Calculated properties

HSE06 run on Rb₂TeSe₂ (Cmc2₁) finished: theoretical band gap = 1.47 eV
r2SCAN+D4 run on Li2P2S6 (C2/m) finished: density = 2.17 g/cm³, energy above competing phases = 16 meV/atom
r2SCAN+rVV10 run on SnIBr (Pnma) finished: static dielectric constant = 29.9
PBE0 run on Ba₃SrTa₂O₉ (P6₃/m) finished: volume = 16.5 Å³ per atom [experiment: volume = 16.35 Å³/atom (diffraction)]
r²SCAN run on KIr₂B₂ (I4/mmm) finished: phonon-limited resistivity at 300 K along the best direction in r2SCAN = 18.53 μΩ cm
r²SCAN run on Hf3ZrCN3 (Pm-3m) finished: net magnetic moment = 0.00 μB per atom
HSE06 run on Hg₃Ge₃Si₅O₁₇ (P1) finished: theoretical least direct gap = 3.21 eV
r²SCAN run on AcNiSn₃ (Cmmm) finished: formation energy = -0.55 eV per atom
r²SCAN run on CsKHfCl6 (F-43m) finished: net magnetic moment = 0.00 μB per atom
PBEsol run on Ra₂PbBi₂ (Immm) finished: logarithmic mean energy of the phonons that couple = 5.2 meV, London penetration depth without defects = 87 nm, coherence length without defects = 132 nm, spread of the superconducting gap over the Fermi surface = 38 %, product of λ and the phonons' mean square energy = 32 meV²
r²SCAN run on CaY₃Si₈ (P-4m2) finished: volume = 19.7 Å³ per atom
r²SCAN run on wurtzite BP (P63mc) finished: rise of pressure for each kelvin at fixed volume and 300 K by r2SCAN = 1.51 MPa/K
HSE06 run on Ag2IrNbS4 (R3m) finished: theoretical band gap = 0.67 eV
HSE06 run on AlPS₄ (I-4) finished: theoretical band gap = 3.37 eV
r2SCAN+rVV10 run on Ta2S (P4/nmm) finished: formation energy = -0.70 eV per atom
vdW-DF-cx run on YGe₃ (Cmcm) finished: net magnetic moment = 0.00 μB per atom